Simulation summary

According to MS2, SnGeSi4 (I-4m2) ((001) in-plane biaxial strain of -2.25%) has a volume of 21.8 Å³/atom. According to HSE03, ZnAgNi2 (P4/mmm) has an elastic constant C13 of 126.7 GPa, an elastic constant C33 of 160.0 GPa, an elastic constant C44 of 92.90 GPa, a Poisson's ratio (Hill average) of 0.333, a longitudinal speed of sound in a polycrystal of 4.699 km/s and a transverse speed of sound in a polycrystal of 2.349 km/s. At the MACE-MPA-0 (machine-learned potential) level, BaSrPd2Ga2 (P-3m1) shows a formation energy of -0.64 eV/atom. According to HISS, MgPd2Hf (P63/mmc) has a calculated band gap of 0.00 eV. According to r2SCAN, Ga3P2As (P3m1) ((0001) in-plane biaxial strain of +1.5%) has an energy relative to the unstrained cell of 5.305 meV/atom and a mean in-plane stress, positive in tension of 2.768 GPa. According to PBEsol, Ru5Ni (P-6m2) has a bulk modulus of 320 GPa. At the LDA level, CdK4AsP (R3m) shows a mean electron effective mass of 0.24 m_e. At the r2SCAN+rVV10 level, mercuric cyanamide (HgCN2) (P21/c) (remark: without LO-TO splitting) shows a highest zone-center phonon frequency of 2102 cm-1. At the r2SCAN level, chalcopyrite CuGaSe2 (I-42d) (+1.5% biaxial strain in the (110) plane) (remark: without LO-TO splitting) shows a highest zone-center phonon frequency of 239 cm-1. In experiments on unstrained CuGaSe2 (I-42d), the highest zone-centre phonon is 257 cm⁻¹ (polarised infrared reflectivity). At the PBEsol level, CaPtGeH (P4/nmm) shows a volume of 15.7 Å³/atom. According to LDA, InGa2Al2P5 (Imm2) has a mean electron effective mass of 0.29 m_e. According to HSE06, PdCaSiN (P4/nmm) (remark: without LO-TO splitting) has a highest zone-center phonon frequency of 1027 cm-1.